Computed values

formula	symmetry	method	remark	volume [Å³ per atom]	experiment
karrooite (MgTi₂O₅)	-	PBEsol	-	11	volume = 11.37 Å³/atom (diffraction)
Pd₅Se	No. 12	r²SCAN+SOC	-	15	-
MgCrAlO₄	No. 74	PBEsol	-	10	-
Ni₅PdSi₃	No. 38	MACE-MPA-0 (machine-learned potential)	-	12	-
Cs₂UI₂Br₄	No. 139	PET-OMat-S (machine-learned potential)	-	45	-
MgNb₂S₄	No. 58	r²SCAN+rVV10	-	18	-
HfSTe	Pm	r²SCAN+D3(BJ)	-	27	-
SrPb₄Se₂S₃	No. 71	r2SCAN	-	28	-
Fe₄Co₈Si₃Ge	No. 221	PET-OMat-S (machine-learned potential)	-	11	-
Y₇LuC₃N	No. 160	PET-MAD-S 1.6 (machine-learned potential)	-	22	-
NaCuZrTe₃	No. 62	PET-MAD-S 1.6 (machine-learned potential)	-	28	-
Ti4RhCo	P4/mmm	SevenNet-l3i5 (machine-learned potential)	-	15	-
TaRu₃Al₂	No. 123	r²SCAN+SOC	-	14	-
Mn₄AuC₂As	No. 187	r2SCAN	-	12	-
CoNi2Te2	Ibam	PBEsol	-	16	-
Cs₃KAg₂Sb₂	No. 6	r2SCAN	-	41	-
AgBC4PN3	R3m	PBEsol	-	20	-
monoclinic fergusonite LuNbO₄	-	HSE06	-	12	-
ordered AlP₀.₅As₀.₅	No. 29	PBEsol	-	20	-
SrPdTe	No. 109	PET-OMAD-S (machine-learned potential)	-	26	-
Cr3Si-type Nb₃Al	-	PET-MAD-S 1.6 (machine-learned potential)	-	18	-
Pb₅SnSe₄S₂	No. 10	PET-OMat-S (machine-learned potential)	-	29	-
Nb₁₂Ga₆B₅C	No. 162	PBEsol	-	15	-
Sr₂Au₃Al	No. 25	PBEsol	-	25	-
Zr₄In₂AlGa	No. 123	PBEsol	-	20	-
Mn₂Fe₂Co₂SnSi	No. 115	HSE06	doubtful	14	-
Sc₂NbVO₈	No. 38	r2SCAN	-	14	-
Cu₃Au₅	No. 38	PET-MAD-S 1.6 (machine-learned potential)	-	16	-
GaSF	No. 156	HSE06+D3	-	20	-
Rb2TaF2Br4	C2/m	PBEsol	-	29	-
NaTaO3	R3c	PBEsol	-	12	NaTaO3 (Pnma): volume = 12.54 Å³/atom (diffraction)
Pt2PdCu3	P4/mmm	PBEsol	-	13	-